As measured, Ca2SiO4 (P21/c) has a volume of 12.33 Å³/atom (diffraction). We ran GGA-PBEsol on Ca2SiO4 (dicalcium silicate) (P21/m) and found that its volume per atom is 13.0 Å3/atom.
We ran vdW-DF-cx on Cd3HgSe4 (cadmium mercury selenide) (Pm-3m) and found that its volume per atom is 23.2 Å3/atom.
We ran GFN1-xTB (tight binding) on zinc-blende beryllium selenide (pressure: 10 GPa) and found that its volume per atom is 15.5 Å3/atom.
We ran GGA-PBEsol on MnCo intermetallic (P4/mmm) and found that its volume per atom is 10.1 Å3/atom.
We ran GFN1-xTB (tight binding) on SnGe8C3 (Pmm2) and found that its volume per atom is 18.7 Å3/atom.
We ran HISS on Ti3Nb3C4N2 (P4mm) and found that its volume per atom is 10.3 Å3/atom.
We ran MACE-MPA-0+D3(BJ) (machine-learned potential) on Al4GeO8 (C2/m) and found that its volume per atom is 10.0 Å3/atom.
We ran HSE on CsIn2 intermetallic (Imma) and found that its volume per atom is 37.2 Å3/atom.
When CsLuS2 (P63/mmc) is calculated with PET-OMat-S (machine-learned potential), the volume per atom is 28.1 Å3/atom.
We ran GGA-PBEsol on BaCaCu intermetallic (P4/nmm) and found that its volume per atom is 31.6 Å3/atom.
When FeCd2Ag intermetallic (P4/mmm) (biaxially strained by +3% in the (001) plane) is calculated with r²SCAN, the volume per atom is 17.7 Å3/atom.
When RhAlCl6 (rhodium aluminum chloride) (C2) is calculated with r2SCAN+D3(BJ), the volume per atom is 22.1 Å3/atom.
We ran GGA-PBEsol on BeCdZn2S4 (beryllium cadmium zinc sulfide) (R3m) (biaxially strained by +3% in the (0001) plane) and found that its volume per atom is 20.0 Å3/atom.
We ran HSE on SiGe (P-6m2) (biaxially strained by +1% in the (0001) plane) and found that its volume per atom is 21.7 Å3/atom.
We ran OFR2 on Ta2ZrCN2 (P3m1) and found that its volume per atom is 11.2 Å3/atom.
When SrLaAu2P2 (strontium lanthanum gold phosphide) (P-3m1) (-3.6% [11-20] uniaxial strain) is calculated with r2SCAN+rVV10+SOC, the volume per atom is 22.1 Å3/atom.